Crystal & Symmetry & System & Functional & Calculated band gap [eV] & measured \\
\hline
cubic ordered Al₀.₂₅Ga₀.₇₅P & P-43m, cubic & - & HSE03 & 2.09 & - \\
orthorhombic YAl₂N₃ & Cmc2₁, orthorhombic & (110) slab, 5.0 Å film & HSE06@PBE & 2.69 & - \\
AlBAs2 & P-4m2 & - & PBE0@PBE & 2.01 & - \\
ZnO & P42/mnm & - & GLLB-SC & 2.40 & ZnO (P63mc): band gap = 3.4 eV (0 K) \\
orthorhombic ZrWSi & Ima2, orthorhombic & (010) slab, 12.5 Å film & WC & 0.00 & - \\
monoclinic ordered Hf₀.₅Zr₀.₅Cl₄ & P2, monoclinic & - & LDA & 3.49 & - \\
trigonal Ti₃GeO₈ & P3m1, trigonal & - & PBEsol & 3.52 & - \\
alpha-cristobalite SiO2 & P41212 & - & HSE06@PBE & 7.41 & SiO2 (α-quartz, P3121): band gap = 8.9 eV \\
monoclinic SrCa₂F₆ & C2/m, monoclinic & - & LDA & 7.13 & - \\
monoclinic ordered Hf₀.₅Zr₀.₅O₂ & P2₁/m, monoclinic & (010) slab, 5.4 Å film & PBE & 3.41 & - \\
h-BN-type MgO & - & (10-10) slab, 15.1 Å film & PBEsol & 3.10 & bulk MgO (Fm-3m): band gap = 7.83 eV \\
monoclinic ordered MoS₁.₅Se₀.₅ & P2₁/m, monoclinic & 2D sheet, 2 layers & r2SCAN+rVV10 & 1.17 & MoS1.5Se0.5 (alloy, P63/mmc): optical gap = 1.79 eV (1 layer, photoluminescence) \\